PBEsol gives NiFeCo₂ (Pmm2, No. 25) a largest spin moment on one atom of 2.406 μB, a magnetocrystalline anisotropy (positive for an easy axis) of -0.050 meV/atom, a magnetocrystalline anisotropy per volume (positive for an easy axis) of -0.768 MJ/m³ and an orbital moment of the most magnetic element of 0.049 μB.
r²SCAN predicts that VMnInF₆ (P312, No. 149) has a largest spin moment on one atom of 4.413 μB.
r²SCAN gives the (100) surface of ZnVO3 (Pnma) (10.2 Å film) a largest spin moment on one atom of 1.160 μB, a density of states within about 0.2 eV of the Fermi level of 0.161 states/eV per atom and a spin polarisation near the Fermi level of 100 %.
PBEsol+SOC predicts that a sheet of CuF₃ (C2/m, No. 12) (number of layers: 1) has a largest spin moment on one atom of 1.046 μB and a largest orbital moment on one atom, in size of 0.088 μB.
LDA predicts that TiTl₂LiCl₆ (101̄0) (R3̄, No. 148) (film 4.0 angstroms in thickness) has a largest spin moment on one atom of 0.774 μB.
r2SCAN+D3(BJ) gives BiIrSc₂O₈ (Cmmm, No. 65) (remark: not the ground state) a largest spin moment on one atom of 0.944 μB.
LDA+U gives VRb₂F₂Br₄ (I4/mmm, No. 139) a largest spin moment on one atom of 1.042 μB.
HLE16 predicts that Cu₂Ge₃O₈ (1 0 0) (C2/m, No. 12) (film 9.6 angstroms in thickness) (remark: not the ground state) has a largest spin moment on one atom of 0.495 μB.
r2SCAN+rVV10 predicts that FeRbSe₂ (C2/c, No. 15) has a largest spin moment on one atom of 3.485 μB. In experiments on it, the ordered moment is 2.66 μB (powder, for Fe, neutron diffraction).
PBEsol predicts that As incorporated on the Se sublattice in NaHSe (Ama2, No. 40) (substituted fraction x = 1/16) (remark: doubtful: the result may have an error that comes from the set-up or the analysis) has a largest spin moment on one atom of 0.097 μB.
r2SCAN+rVV10 predicts that the (001) surface of gamma-MnO2 (C2/m) (6.0 Å film) (remark: not the ground state) has a largest spin moment on one atom of 2.661 μB.
MS-PBEl predicts that Bi₄CN₃₅ (P1, No. 1) has a largest spin moment on one atom of 0.369 μB.
DD-RSH-CAM gives a neutral Sr vacancy in Sr2HfPtO6 (C2/m) (30-atom cell) a largest spin moment on one atom of 0.275 μB.
r2SCAN+rVV10 gives Mn₂SrF₆ (C2/m, No. 12) (remark: not the ground state) a largest spin moment on one atom of 4.382 μB.
HSE06 gives the (010) surface of SrAgCrTe3 (P21/m) (8.4 Å film) a largest spin moment on one atom of 3.568 μB.
r²SCAN gives AmI₂ (0 0 1) (P2₁/c, No. 14) (film 15.2 angstroms in thickness) a largest spin moment on one atom of 6.915 μB.
TPSSh gives UCs₂I₄Br₂ (I4/mmm, No. 139) a largest spin moment on one atom of 2.110 μB.
SOGGA predicts that rock-salt BiGd (0 0 1) (film 15.7 angstroms in thickness) has a largest spin moment on one atom of 6.794 μB.
HSE06 gives CoY₂S (P2₁/m, No. 11) a largest spin moment on one atom of 1.571 μB.
PBEsol predicts that Nd2Fe2O3Se2 (I4/mmm) has a largest spin moment on one atom of 2.914 μB.
r²SCAN gives RuLa₂BaO₆ (R3̄, No. 148) a largest spin moment on one atom of 1.357 μB.
HSEsol gives RuCs₄O₄ (0 0 1) (I4/m, No. 87) (film 11.8 angstroms in thickness) (remark: not the ground state) a largest spin moment on one atom of 1.179 μB.
HISS predicts that Sn₄MoS₁₀ (C2/m, No. 12) has a largest spin moment on one atom of 1.555 μB.
PBEsol gives a sheet of NiMn₂O₈ a largest spin moment on one atom of 1.233 μB.
r²SCAN gives CoRb₂F₆ (Fm3̄m, No. 225) a largest spin moment on one atom of 3.468 μB.
HSE12 predicts that CoCuCl₃Br (P1, No. 1) has a largest spin moment on one atom of 2.637 μB.
HSE06 predicts that WTi₃O₈ (P2, No. 3) has a largest spin moment on one atom of 1.222 μB.
TM predicts that PuO2 (Fm-3m) has a largest spin moment on one atom of 4.163 μB.
TM gives Ag₂Cr₂SbS₆ (0 1 0) (C2/m, No. 12) (film 5.4 angstroms in thickness) a largest spin moment on one atom of 2.725 μB.
r²SCAN gives the (001) surface of In2VO5 (Cmcm) (15.4 Å film) a largest spin moment on one atom of 0.872 μB.
vdW-DF2 gives CoMgF₅ (C2/c, No. 15) (remark: not the ground state) a largest spin moment on one atom of 3.115 μB.
r²SCAN gives the (11-20) surface of Ir3Co4 (R-3m) (6.6 Å film) a largest spin moment on one atom of 2.175 μB.